Computed values

Calculations on a sheet of BiSbS2I2 [Pmc21] (1 layer) with HSE06@PBE yield a conduction band minimum below the vacuum level of 4.2 eV.

With GGA-PBE, we obtain for the (001) surface plane of BaAg2SnS4 [I222, #23] (4.2 Å slab) a computed energy band gap of 1.9 eV. Experiment gives BaAg2SnS4 (I222) an optical gap of 1.77 eV (at room temperature, by diffuse reflectance, on a polycrystalline sample).

Calculations on GeHf2O6 [C222] with GGA-PBE (remark: doubtful) yield a m_h* (harmonic average over directions) of 2.873 mₑ.

With GGA-PBEsol, we obtain for rutile MgF2 [P42/mnm] an a-axis length of 4.625 Å and a unit-cell parameter c of 3.055 Å. In the lab, it shows a = 4.64, c = 3.06 Å (rutile).

With PBE+D3(BJ), we obtain for a sheet of SnSSe [P3m1] (3 layers) a cleaving energy of 0.3 J/m².

Calculations on the (010) surface plane of ordered Sn0.5Ge0.5N [Ima2, #46] (11.5 Å slab) with r²SCAN yield a computed lowest direct bandgap of 1.272 eV.

Calculations on the (10-10) surface plane of PbSn2SSe2 [P-3m1, #164] (3.6 Å slab) with GGA-PBEsol yield a conduction band minimum below the vacuum level of 4.4 eV.

Calculations on the (100) surface plane of AgCuIn4 [I422, #97] (10.3 Å slab) with SevenNet-0 (machine-learned potential) yield a surface energy per unit area of 0.4 J/m².

Calculations on the (101) surface of SrNi2Ge2 [I4/mmm] (11.5 Å film) with GGA-PBE yield a D(E) averaged from about 0.2 eV below to about 0.2 eV above E_F of 0.662 states/eV per atom.

Calculations on P_Si (site 2 of 7) in SnGe4Si7 [Cm, #8] (x_P = 14.3%) with r²SCAN yield an a-axis length of 20.23 Å, a b-axis lattice constant of 3.972 Å, a unit-cell parameter c of 6.904 Å, a mean distance between the dopant and its 4 nearest neighbours of 2.372 Å and a relative variation of the volume per atom of -1.121 %.

Calculations on NaFeAs [P4/nmm] with SevenNet-l3i5 (machine-learned potential) yield a heat of formation of -0.3 eV/atom.

Calculations on F substituting for O (next to 3 Cu and 1 Zn) in CuZnO2 [P3m1] (1 in 18) with SevenNet-0 (machine-learned potential) yield an energy of substitution of -1.6 eV.

With GGA-PBE, we obtain for SnP [P-3m1, #164] a D(E) averaged from about 0.4 eV below to about 0.4 eV above E_F of 0.217 states/eV per atom.

Calculations on the (001) surface plane of B20 CoSi (4.4 Å slab) with GGA-PBEsol yield a mean NN distance of 2.264 Å, a film thickness measured between the outermost atomic centers of 2.818 Å and a shortest interatomic contact of 2.251 Å.

With GGA-PBEsol, we obtain for ordered AlAs0.2Sb0.8 [Cm, #8] an atomic volume of 28 Å³/atom.

With DFT-LDA, we obtain for the (001) surface plane of Ti2N [I4_1/amd, #141] (6.5 Å slab) a D(E) averaged from about 0.2 eV below to about 0.2 eV above E_F of 0.694 states/eV per atom.

With PBEsol+D3(BJ), we obtain for a sheet of In2SeS [Cm] (2 layers) a conduction band minimum below the vacuum level of 3.8 eV.

With DFT-LDA, we obtain for the (010) surface plane of ordered Sn0.5Ge0.5S [Cm, #8] (7.9 Å slab) a conduction band minimum below the vacuum level of 4.0 eV.

Calculations on an ultrathin sheet of GeSb2Se2Te2 with r²SCAN+rVV10 (remark: doubtful) yield a conduction band minimum below the vacuum level of 5.4 eV.

With PBEsol+D3(BJ), we obtain for the (110) surface plane of rocksalt ZnO (12.1 Å slab) a surface energy per unit area of 2.5 J/m².

With GGA-PBEsol, we obtain for neutral V_W in ordered Mo0.5W0.5Se2 [P-6m2, #187] (24-site supercell) (remark: doubtful: the moment doesn't fit the electron count, so bands are partly filled on this k-mesh) a total spin moment m_s of the cell of 0.750 Bohr magnetons and a largest on-site spin moment of 0.108 Bohr magnetons.

With rSCAN, we obtain for the (010) surface plane of Sb2SeTe2 [Pm, #6] (14.7 Å slab) (remark: doubtful: it includes the strain energy of another functional's geometry) a surface energy per unit area of 0.3 J/m².

Calculations on the (10-10) surface plane of WN [P6_3mc, #186] (5.0 Å slab) with GGA-PBEsol yield a mean NN distance of 1.914 Å, a film thickness measured between the outermost atomic centers of 3.460 Å and a shortest interatomic contact of 1.914 Å.

With GGA-PBE, we obtain for ordered ScTa0.5Nb0.5O4 [P2, #3] a static dielectric constant of 27.

Calculations on W_Mo in body-centered cubic Mo (x_W = 12.5%) with r²SCAN yield a D(E) averaged from about 0.4 eV below to about 0.4 eV above E_F of 0.536 states/eV per atom.

With DFT-LDA, we obtain for the (010) surface plane of NbMo5 [Cmmm, #65] (13.3 Å slab) a mean NN distance of 2.662 Å, a film thickness measured between the outermost atomic centers of 10.99 Å and a shortest interatomic contact of 2.633 Å.

Calculations on the (010) surface plane of HfZr2N3 [Immm, #71] (9.1 Å slab) with MACE-MPA-0 (machine-learned potential) yield a surface energy per unit area of 1.4 J/m².

Calculations on neutral Mo_W (site 1 of 2) in NbW2MoSe8 [Pmm2, #25] (24-site supercell) with GGA-PBE yield a D(E) averaged from about 0.4 eV below to about 0.4 eV above E_F of 0.268 states/eV per atom.

With PET-MAD-S 1.6 (machine-learned potential), we obtain for Sn2CGe [R3m, #160] an atomic volume of 22 Å³/atom.

Calculations on Ca4Li5Al3 [P2/m, #10] with DFT-LDA (remark: doubtful: it includes the strain energy of another functional's geometry) yield a heat of formation of -0.2 eV/atom.

Calculations on the (100) surface plane of WTiSi2 [Imm2, #44] (9.3 Å slab) with GGA-PBE yield a work function of 3.9 eV.

With SevenNet-l3i5 (machine-learned potential), we obtain for the (11-20) surface plane of AlBN2 [P3m1, #156] (4.3 Å slab) a surface energy per unit area of 1.2 J/m².